Calculated properties

wurtzite MgO by PBE -> volume 12.1 Å³ per atom [expt.: MgO (Fm-3m): volume 9.34 Å³/atom (300 K, diffraction)]
SnHgCO (space group R3m, #160) by PBE+D3 -> volume 17.1 Å³ per atom
gamma-Nb4N3 (space group I4/mmm), -1.2% biaxial strain in the (001) plane by PET-OMat-S (machine-learned potential) -> volume 12.0 Å³ per atom
cubic Li₂S by PET-MAD-S 1.6 (machine-learned potential) -> volume 15.3 Å³ per atom [expt.: volume 15.62 Å³/atom (diffraction)]
NbVCN (space group P-6m2, #187) by PET-MAD-S 1.6 (machine-learned potential) -> volume 11.7 Å³ per atom
Ga₃In₂BN₆ (space group P3m1, #156) by PBEsol -> volume 11.8 Å³ per atom
YFeNi4Se8 (space group F-43m), at 4.5 GPa by MACE-MPA-0 (machine-learned potential) -> volume 19.5 Å³ per atom
L12 Zn₃Ti (space group Pm-3m, #221) by optB88-vdW -> volume 15.2 Å³ per atom [expt.: volume 15.20 Å³/atom (diffraction)]
GaP by WC -> volume 20.6 Å³ per atom [expt.: volume 20.24 Å³/atom (diffraction)]
monoclinic In₂Ge₂O₇ by PBEsol -> volume 13.0 Å³ per atom [expt.: volume 12.73 Å³/atom (300 K, diffraction)]
SnTaZrSe₆ (space group P3m1, #156), +1% uniaxial strain along [11-20] by rev-vdW-DF2 -> volume 24.5 Å³ per atom
Fe5Co4Ni (space group R-3m), +2.25% biaxial strain in the (0001) plane by MACE-MPA-0 (machine-learned potential) -> volume 12.1 Å³ per atom
In₃SrNaP₄ (space group P-43m, #215), +1% biaxial strain in the (001) plane by r²SCAN -> volume 28.0 Å³ per atom
VNb₄N₅ (space group C2/m, #12) by PET-OMat-S (machine-learned potential) (remark: not the ground state) -> volume 10.7 Å³ per atom
HfBaGe₂Cl (space group Cc, #9), +2.4% uniaxial strain along [100] by r²SCAN -> volume 26.9 Å³ per atom
quartz-type GeO₂ by PET-OMat-S+D3(BJ) (machine-learned potential) -> volume 13.7 Å³ per atom [expt.: volume 13.54 Å³/atom (298 K, diffraction)]
Mo₂NbTi (space group Imm2, #44), +1.6% uniaxial strain along [100] by PET-OMat-S (machine-learned potential) -> volume 16.6 Å³ per atom
Hf2CN (space group R-3m) by PBE -> volume 12.2 Å³ per atom
cubic VC, -1.6% biaxial strain in the (001) plane by PET-MAD-S 1.6 (machine-learned potential) -> volume 8.7 Å³ per atom [expt.: unstrained VC (Fm-3m): volume 9.14 Å³/atom (diffraction)]
La2YAl3O9 (space group P-3m1) by r2SCAN+D3(BJ)-ATM -> volume 10.5 Å³ per atom
In₄Te₂SeS (space group Pm, #6) by LDA -> volume 30.5 Å³ per atom
HgCs₂Te (space group Fm-3m, #225) by PBE+D3(BJ) -> volume 43.9 Å³ per atom
SnGe (space group P6₃mc, #186), at 6 GPa by GFN1-xTB (tight binding) -> volume 26.2 Å³ per atom
H₄AlNF₄ (space group I4/mcm, #140) by PET-MAD-S 1.6+D3(BJ) (machine-learned potential) -> volume 8.0 Å³ per atom [expt.: H4AlNF4 (P42/mbc): volume 8.12 Å³/atom (diffraction)]